Simulation summary

Mn₂ZnAs₂ (space group #164) | r2SCANh (remark: in its own antiferromagnetic order) | net magnetic moment: 0.0 μB/atom
CeRu₄Sb₁₂ (space group #204) | optB86b-vdW | net magnetic moment: 0.0 μB/atom
GGG garnet | vdW-DF3-opt2 (remark: in its own antiferromagnetic order) | net magnetic moment: 0.0 μB/atom
NaYbS₂ (space group #166) | rev-vdW-DF2 (remark: in its own antiferromagnetic order) | net magnetic moment: 0.0 μB/atom; vs measured: saturation moment per atom 0.4 μB (in a saturating field, in the basal plane, high-field magnetization)
hcp yttrium | PBE | net magnetic moment: 0.0 μB/atom
orthorhombic LuFeO₃ (space group #62) | LDA | net magnetic moment: 0.2 μB/atom; vs measured: saturation moment per atom 0.0108 μB (orthoferrite, in a saturating field, weak ferromagnetic moment of canted antiferromagnet)
chalcopyrite AgFeSe2 (space group I-42d) | rVV10 (remark: in its own antiferromagnetic order) | net magnetic moment: 0.0 μB/atom
V₅Ge₃ (space group #140) | PBE | net magnetic moment: 0.0 μB/atom
hexagonal Laves phase TaFe₂ | BEEF-vdW | net magnetic moment: 0.4 μB/atom
tetragonal titanium dodecaberyllide | SCAN | net magnetic moment: 0.0 μB/atom
monoclinic copper difluoride | PBE (remark: in its own antiferromagnetic order) | net magnetic moment: 0.0 μB/atom
V4O7 (space group P-1) | rev-vdW-DF2 | net magnetic moment: 0.5 μB/atom
Th₃Si₂ (space group #127) | B3LYP | net magnetic moment: 0.0 μB/atom
monoclinic bismuth iron molybdate | revPBE+D3 (remark: D3 may have made this false; in its own antiferromagnetic order) | net magnetic moment: 0.0 μB/atom
iridium(IV) oxide (IrO₂) (space group #136) | revPBE+D3 | net magnetic moment: 0.0 μB/atom
lawrencite (FeCl2) (space group R-3m) | LDA (remark: in its own antiferromagnetic order) | net magnetic moment: 0.0 μB/atom; vs measured: saturation moment per atom 1.467 μB (single crystal, in a saturating field, 4.2 K, saturation magnetisation above the metamagnetic transition)